Simulation summary

Crystal; Symmetry; System; Functional; Remark; Result; experimental value
MgZn3S2Te2; Pm; -; LDA; -; "computed largest E_g near the Fermi energy 0.507 eV; computed ε(lowest unoccupied) − ε(highest occupied) 0.507 eV"; -
ZrSn2S2Se4; Cm; sheet, 2 layers; LDA; doubtful; VBM depth below vacuum 6.22 eV; -
CoGaSc2; -; (110)-cut slab, ca. 9 Å thick, outermost gallium exchanged for ruthenium; HSE06; -; total magnetic moment per atom 0.32 μ_B/atom; -
PdZn5; Cmmm; (010) face, film 5.8 angstroms in thickness; N12; -; work function φ 3.97 eV; -
Ir2MoTi3; Cmmm; (100) face, film 8.7 angstroms in thickness; SG4; -; work function φ 4.54 eV; -
BeP2; P41212; (001) surface, 4.2 Å film; LDA; doubtful: it includes the strain energy of another functional's geometry; E_surf 0.97 J m⁻²; -
AsCu3S2Se2; C2; -; vdW-DF2; -; DOS near E_F (about ±0.4 eV) 0.604 states/eV per atom; -
BrCaI2K; P21/m; (010) face, film 9.1 angstroms in thickness; r²SCAN; -; VBM depth below vacuum 6.36 eV; -
CoLaPt3Rh; Imma; -; r²SCAN; not the ground state; "D_calc 13.72 g/cc; mean nearest-neighbour (NN) spacing 2.696 Å; a-axis lattice constant 8.699 Å; unit-cell parameter b 9.603 Å; lattice parameter c 5.136 Å; average distance between Rh and its 8 nearest neighbours 2.637 Å"; -
O4Sn2Ti; P42/mbc; -; PBEsol+U; -; "computed largest E_g near the Fermi energy 1.105 eV; computed ε(lowest unoccupied) − ε(highest occupied) 1.105 eV"; optical gap 1.5 eV (roughly, the onset of the photovoltage, at an unstated temperature, by surface photovoltage spectroscopy, on a powder)
IrMoRuW; Pmmm; neutral Ir-site vacancy, 32 atoms per supercell, pure elements as reference; r2SCAN+SOC; doubtful: it includes the strain energy of another functional's geometry; formation enthalpy 3.78 eV; -
AlMnV4; P4/mmm; substitutional Zr impurity at the vanadium site (next to 4 Al, 1 Mn and 9 V), 1 in every 16 substituted; r²SCAN; -; energy of substitution 0.55 eV; -
MnNb2Si2; P4/mbm; -; PBEsol; not the ground state; total magnetic moment per atom 0.46 μ_B/atom; -
CsNaTe; P4/nmm; (100) surface, 10.5 Å film; PBEsol; -; EA 1.79 eV; -
WCrFeAl; F-43m; -; PBEsol; -; volume per atom 12.6 Å3/atom; -
Cu2GeLaSi; I4mm; substitutional Al impurity at the Si site, 1 in every 5 substituted; r²SCAN; -; DOS near E_F (about ±0.4 eV) 0.304 states/eV per atom; -